Computed values

We ran PBEsol on trigonal Ta3Nb3CN2 (#156) (-2.25% equibiaxial strain in (0001)) and found that its density of states within about 0.2 eV of the Fermi level is 0.407 states/eV per atom, its energy relative to the unstrained cell is 20.20 meV/atom and its mean in-plane stress, positive in tension is -10.86 GPa.

We ran r2SCAN on monoclinic TaNbO5 (#6) (under biaxial strain of +2% in the (001) plane, other dimensions fixed) (remark: doubtful) and found that its hole mass (harmonic mean over directions) is 2.217 m_e.

We ran HSE06@PBE on KSrCO3F (P-6m2) (-0.75% uniaxial strain along [0001]) and found that its computed smallest direct gap is 6.023 eV. As measured, unstrained KSrCO3F (P-6m2) has an optical gap of 6.36 eV (single crystal, UV transmission cut-off wavelength).

We ran r2SCAN on tetragonal AgSbSe2 (#123) (+1.5% uniaxial strain parallel to [110]) and found that its volume is 24 Å³ per atom.

When a two-dimensional (2D) nanosheet of WTe2 (isotropic in-plane strain of +0.75%) is calculated with PW91, the density of states within about 0.2 eV of the Fermi level is 0.158 states/eV per atom.

When cubic SrTiO3 (+1% uniaxial strain parallel to [111]) is calculated with GW (G0W0@PBE), the computed band gap is 3.4 eV. When unstrained SrTiO3 (perovskite, Pm-3m) is measured, the band gap is 3.25 eV (ellipsometry).

When monoclinic InGa3Al2P6 (#8) is calculated with PBE0@PBE, the computed smallest direct gap is 2.715 eV.

We ran PBEsol on tetragonal GaSb (#119) (-0.75% uniaxial strain parallel to [110]) and found that its density of states within about 0.2 eV of the Fermi level is 0.390 states/eV per atom, its mean Fermi velocity is 12.08 10⁵ m/s, its energy relative to the unstrained cell is 0.565 meV/atom and its uniaxial stress, positive in tension is -0.913 GPa.

We ran PET-OMAD-S (machine-learned potential) on monoclinic Ti7NbN8 (#12) and found that its shear modulus (Hill average) is 156.6 GPa and its Young's modulus (Hill average) is 395.4 GPa.

We ran AM05 on orthorhombic ZrSi3O8 (#42) (+3% equibiaxial strain in (100)) and found that its energy relative to the unstrained cell is 14.68 meV/atom and its mean in-plane stress, positive in tension is 3.831 GPa.

When orthorhombic BaCaTi2O6 (#44) (-2% uniaxial strain parallel to [100]) is calculated with SevenNet-0 (machine-learned potential), the volume is 13 Å³ per atom.

We ran GFN1-xTB (tight binding) on TiS2 (Pa-3) and found that its transverse speed of sound in a polycrystal is 4.148 km/s and its elastic Debye temperature is 536.7 K. Measurements on TiS2 (P-3m1) find a Debye temperature of 234 K (calorimetric, from T^3 term, counting one atom per mole, low-temperature heat capacity).

We ran PBEsol on monoclinic Ga6S7 (#11) and found that its density is 4.455 g/cm³, its mean distance to the nearest neighbour is 2.403 Å, its lattice constant a is 8.430 Å, its lattice constant b is 3.630 Å, its lattice constant c is 15.94 Å and its β of the conventional cell is 100.7 °.

We ran SevenNet-0 (machine-learned potential) on tetragonal CuSbTe2 (#115) and found that its bulk modulus is 42 GPa.

When Si5GeN8 (Cc) is calculated with PBEsol, the hole mass (harmonic mean over directions) is 1.399 m_e.

We ran WC on tetragonal MoAl2 (#141) (external pressure of 4 GPa) and found that its computed band gap is 0.0 eV. When MoAl2 (phase not stated) at ambient pressure is measured, the band gap is 0 eV (metallic, no gap).

When tetragonal CaPd2P2 (#139) is calculated with PBE, the density is 6.156 g/cm³, the mean distance to the nearest neighbour is 2.499 Å, the lattice constant a is 4.187 Å, the lattice constant c is 9.690 Å and the mean distance from the P site to its 5 nearest neighbours is 2.421 Å. In the lab, CaPd2P2 (I4/mmm) shows a = 4.147 Å (ThCr2Si2 type, X-ray powder diffraction).

We ran PBE+D3(BJ) on tetragonal La2GaAlO6 (#124) and found that its hole mass (harmonic mean over directions) is 1.138 m_e.

When MgAgAuSn (F-43m) is calculated with PET-OMAD-S (machine-learned potential), the formation energy is -0.2 eV per atom.

We ran PBE on rhombohedral InScN2 (#160) and found that its elastic constant C13 is 81.22 GPa, its elastic constant C33 is 221.9 GPa, its elastic constant C44 is 40.26 GPa, its Poisson's ratio (Hill average) is 0.337, its longitudinal speed of sound in a polycrystal is 6.193 km/s and its transverse speed of sound in a polycrystal is 3.071 km/s.

We ran PBEsol on orthorhombic NbMoO4 (#65) (external pressure of 2 GPa) and found that its computed band gap is 0.0 eV.

When InPO4 (Cmmm) is calculated with r2SCAN, the density is 5.832 g/cm³, the mean distance to the nearest neighbour is 1.768 Å, the lattice constant a is 6.249 Å, the lattice constant b is 6.658 Å, the lattice constant c is 2.871 Å and the mean distance from the P site to its 6 nearest neighbours is 1.761 Å. In the lab, InPO4 (orthorhombic, Cmcm) shows a density of 4.828 g/cm³.

When tetragonal Fe2Co2N (#123) (external pressure of 7.5 GPa) is calculated with PBE (remark: doubtful), the spin polarisation near the Fermi level is -43.78 %.

When orthorhombic Mo3WSe8 (#44) (+3.6% equibiaxial strain in (010)) is calculated with PBE+D3(BJ), the electron effective mass is 0.70 electron masses.

When HfZrTi2Si8 (Amm2) is calculated with PBEsol, the bulk modulus is 139 GPa.

When cubic Zr4Co7Ge6 (#229) is calculated with LDA, the density of states within about 0.4 eV of the Fermi level is 0.551 states/eV per atom.

When tetragonal LiInO2 (#123) (input structure in space group P4mm) is calculated with MACE-MPA-0 (machine-learned potential), the formation energy is -1.4 eV per atom.

When cubic Mg2Si (#225) is calculated with PBE+D3, the bulk modulus is 57 GPa. In experiments on Mg2Si (Fm-3m), the bulk modulus is 55 GPa.

When monoclinic LiNbO2S (#9) is calculated with PBEsol, the lattice constant a is 9.527 Å, the lattice constant b is 5.649 Å, the lattice constant c is 6.136 Å, the density is 4.122 g/cm³, the mean distance to the nearest neighbour is 2.000 Å and the β of the conventional cell is 126.9 °.

We ran LDA on orthorhombic OsRh3B8 (#38) (-2.4% equibiaxial strain in (001)) and found that its density of states within about 0.4 eV of the Fermi level is 0.423 states/eV per atom, its energy relative to the unstrained cell is 20.18 meV/atom and its mean in-plane stress, positive in tension is -15.80 GPa.

We ran PBEsol on tetragonal SnGeO4 (#113) (shear strain of +1.12% between the [100] and [001] directions) and found that its mean distance to the nearest neighbour is 1.926 Å, its shortest distance from Ge to its first shell of neighbours is 1.898 Å and its longest distance from Ge to its first shell of neighbours is 1.950 Å.

We ran PBEsol on half-Heusler HfNiSi (+3% equibiaxial strain in (001)) (remark: doubtful) and found that its static dielectric constant is 25.